1. Co5Cu3 in P-6m2: PET-OMat-S (machine-learned potential) volume 11.2 Å³ per atom
2. Hf2ZrTi2S10, ultrathin sheet, in-plane uniaxial ε = -0.5%, ⊥ shortest lattice translation: DFT (PBEsol) hole eff. mass (directional harmonic avg.) 0.191 mₑ, energy difference ΔE with respect to the unstrained lattice 0.301 meV per atom, uniaxial membrane stress (negative in compression) -0.399 N/m
3. Pb2Ge3Si7 in Cm: SevenNet-l3i5 (machine-learned potential) bulk elastic modulus 56 GPa
4. MoSSe in P-6m2, no. 187, (0001) biaxial strain, ε = +1.2%: PET-OMAD-S+D3(BJ) (machine-learned potential) volume 17.7 Å³ per atom
5. K3TeF in Pm-3m, no. 221, (001) biaxial strain, ε = +1.2%: TASK conduction-band effective mass 0.44 mₑ
6. KAs4O6I in P6/mmm, +0.5% biaxial strain in the (0001) plane: DFT (PBE) strain perpendicular to the (0001) plane -0.340 %
7. lithium bismuthate (LiBiO3) in R-3c, no. 167: DFT (LDA) (remark: doubtful) hole eff. mass (directional harmonic avg.) 2.638 mₑ
8. AlB2-type calcium disilicide in P6/mmm, no. 191: revPBE volume 20.9 Å³ per atom; vs expt.: CaSi2 (P-3m1): volume = 22.25 Å³/atom (diffraction)
9. zinc blende SiSn: optB88-vdW bulk elastic modulus 52 GPa
10. In2Al3As5 in R3m, no. 160, (0001) biaxial strain, ε = +3%: LAK conduction-band effective mass 0.08 mₑ
11. titanium monoaluminide (TiAl) in P-6m2, no. 187, (11-20) biaxial strain, ε = +0.8%: DFT (PBEsol) volume 16.5 Å³ per atom
12. AgAlMn2O6 in P4/mmm, no. 123: DFT (PBE) net magnetization 0.60 μB/atom
13. disilver carbonate (Ag2CO3) in P21/m, no. 11, (100) biaxial strain, ε = +1.5%: DFT (PBEsol) energy difference ΔE with respect to the unstrained lattice 1.976 meV per atom, average of the two in-plane principal stresses (tension taken as positive) 1.679 GPa
14. orthorhombic MgSiN2 in Pna21, +1% uniaxial strain along [100]: SevenNet-0 (machine-learned potential) energy difference ΔE with respect to the unstrained lattice 0.751 meV per atom, uniaxial stress (tension positive) 2.235 GPa
15. GeSb2STe3, ultrathin sheet, ε = +1.6% along the shortest lattice translation, zero transverse strain: DFT (r2SCAN) calculated Eg (direct) 0.519 eV
16. InGaO3 in R3, R3 order with 88% unlike pairs: SevenNet-l3i5+D3(BJ) (machine-learned potential) total energy with respect to the R-3-ordered phase 18.64 meV per atom